Simulation summary

According to MACE-MPA-0 (machine-learned potential), Mn2CoAgSb2 (R3m) (-3% uniaxial strain along [11-20]) has an atomic volume of 19.3 Å3/atom.
Experiment gives unstrained SnS2 (P-3m1) a static permittivity of 6.2 (along c). At the PBE level, SnS2 (I-42d) (+1.2% (001) biaxial strain) shows a low-frequency dielectric constant of 8.7.
According to MACE-MPA-0 (machine-learned potential), Fe2BiLaO6 (R32) has an atomic volume of 12.5 Å3/atom.
Experimentally, Co (Im-3m) has an ordered moment of 1.7 μB (film, for Co). According to r2SCAN+rVV10, bcc Co has a N(E) within ~0.2 eV of EF of 0.933 states/eV per atom, an average vF of 5.032 10⁵ m/s, a near-EF spin polarization of -71.36 % and a highest spin moment of any atom of 2.027 Bohr magnetons.
At the r2SCAN level, Mo2WN3 (Cm) shows a N(E) within ~0.4 eV of EF of 0.446 states/eV per atom and an energy difference ΔE with respect to the C2/m arrangement having 33% dissimilar-atom pairs of -0.043 meV per atom.
According to PBEsol, AlGaO3 (R-3) (+1.5% biaxial strain in the (0001) plane) has a relative change in the (0001) interplanar spacing of -0.925 %.
According to WC, Nb2AgLiO6 (R3) has an atomic volume of 12.2 Å3/atom.
According to PBE, Co3RuSi8 (Cmmm) has a bulk modulus K of 176 GPa.